Simulation summary

cubic La2CrGa6 (Fm-3m, no. 225) by PET-OMat-S (machine-learned potential) (remark: not the ground state) -> volume per atom 20.3 A^3/atom
orthorhombic FeAl6 (Cmcm, no. 63) by PBEsol -> volume per atom 14.8 A^3/atom
tetragonal MoRh5Ga4 (P4/mmm, no. 123) by PET-OMAD-S (machine-learned potential) -> volume per atom 13.5 A^3/atom
orthorhombic V6CrOs3Ru2 (Immm, no. 71) by r2SCAN+rVV10 -> volume per atom 13.1 A^3/atom
triclinic Fe2Sb2SeS (P-1, no. 2) by HSE06 -> volume per atom 16.8 A^3/atom
pyrochlore Sc2Ge2O7 by r2SCAN -> volume per atom 10.1 A^3/atom
tetragonal SrCuIn3 (I4mm, no. 107) by r2SCAN -> volume per atom 24.8 A^3/atom
rhombohedral PbSnSSe (R3m, no. 160) by MACE-MPA-0 (machine-learned potential) -> volume per atom 27.5 A^3/atom
inverse perovskite Ba3PbO by MACE-MPA-0 (machine-learned potential) -> volume per atom 33.9 A^3/atom; vs measured: volume 32.54 Å³/atom (diffraction)
Pt2S3Se (P2/m) by rVV10 -> volume per atom 20.0 A^3/atom
monoclinic La4AlSbS2 (P2/m, no. 10) by MACE-MPA-0 (machine-learned potential) -> volume per atom 29.6 A^3/atom
NiAs-type AlAs (P63/mmc, no. 194) by rSCAN -> volume per atom 18.0 A^3/atom; vs measured: AlAs (F-43m): volume 22.67 Å³/atom (diffraction)
cubic Ba2CoVO6 (Fm-3m, no. 225) by PET-OMat-S (machine-learned potential) -> volume per atom 12.9 A^3/atom
tetragonal Mg3Au2In (P4/mmm, no. 123) by OFR2 -> volume per atom 18.8 A^3/atom
monoclinic Be4Si3CN8 (C2, no. 5) by PBEsol -> volume per atom 7.8 A^3/atom
monoclinic Sr3IrC3P2N (Pm, no. 6) by CAM-B3LYP -> volume per atom 22.3 A^3/atom